compound; symmetry; system; theory; remark; result; experiment
EuNiGe; P21/c; -; r2SCAN; metallic, and in good metals electrons carry most of the heat; "bulk over shear modulus 2.19; longitudinal sound speed 3.58 km/s; transverse sound speed 1.91 km/s; mean sound speed 2.13 km/s; Debye temperature 233 K; minimum lattice thermal conductivity 0.55 W/(m K)"; -
SrW4O12; Im-3m; -; r²SCAN+U; -; "interband ε2 (3 eV) 0.03; interband ε2 (5 eV) 6.1"; -
IrOsSc₂; Fm3̄m; recoil-free γ-ray resonance absorption by osmium-189; r2SCAN; -; "isomer shift against a source of ¹⁸⁹Ir (Os) -0.73 mm/s; quadrupole coupling (Os) 0.00 mm/s"; -
K₃La₂PrS₆; C2/m; -; r²SCAN+rVV10 shifted to the HSE06 gap; -; "refractive index at 589 nm (at 34° from c) 2.15; refractive index at 589 nm (at 50° from a) 2.30; refractive index at 589 nm (along b) 2.30"; -
AlYZn; P6₃/mmc; -; r2SCAN; -; "states at the Fermi level per eV per atom of its element (Y 4d) 1.15; states at the Fermi level per eV per atom of its element (Zn 3d) 0.023; states at the Fermi level per eV per atom of its element (Al 3p) 0.37"; -
CdF₇MoTl; Cmcm; -; r²SCAN+U; -; "quadrupole coupling size (Mo) 8.00 MHz; highest NQR line (Mo) 2.37 MHz"; -
Ca2NiIr3Ga4; P-4m2; -; r2SCAN; -; "interband ε2 (0.5 eV) 58; interband ε2 (0.75 eV) 58; interband ε2 (1 eV) 43; interband ε2 (1.25 eV) 34; interband ε2 (1.5 eV) 28; interband ε2 (2 eV) 22"; -
HgV4Cl8; C2/m; -; r²SCAN+U; -; "nearest neighbours (V–Cl) 2.49 Å; nearest neighbours (Hg–Hg) 3.64 Å"; -
C₁₁H₉BrCl₂O₂; P1̄; -; r²SCAN+rVV10; -; mean electron effective mass 6.70 m_e; -
OsSb₂; Pnnm; -; r2SCAN; -; formation energy -0.06 eV/atom; formation enthalpy -22.2 kJ/mol, or -0.0767 eV/atom (powder, high-temperature direct synthesis calorimetry)
BrCaO₄Tc; C2/m; -; r2SCAN; -; "energy above hull 3 meV/atom; cohesive energy 5.02 eV/atom; density 2.88 g/cm³"; -
Rb₂S₆SnY₂; C2/m; -; HSE06; -; "theoretical least direct gap 2.72 eV; theoretical band gap with spin-orbit coupling 2.37 eV; theoretical least direct gap with spin-orbit coupling 2.70 eV"; -
B₄O₇Sr; Pmn2₁; -; GW (G0W0 from r²SCAN); -; theoretical band gap 10.84 eV; optical gap 10.33 eV (orthorhombic Pmn21, optical absorption edge)
AsCaMg₂Sb; P3m1; -; r²SCAN+rVV10; -; "shear modulus 34.4 GPa; Young's modulus 83.9 GPa; Poisson ratio 0.22; density 3.71 g/cm³; hydrostatic bulk modulus 49.3 GPa; universal anisotropy index 0.06"; -
Ac3MoO6Cl3; P63/m; -; r2SCAN; -; "field gradient Vzz (O) 4.90 ×10²¹ V/m²; field gradient's asymmetry (O) 0.70; quadrupole coupling size (O) 3.03 MHz; highest NQR line (O) 0.843 MHz; field gradient Vzz (Cl) -2.95 ×10²¹ V/m²; field gradient's asymmetry (Cl) 0.46"; -
Ac₂AgO₄; I4/mmm; -; r2SCAN; -; "wavelength (dip in reflectance) 560 nm; reflectance (dip in reflectance) 6 %"; -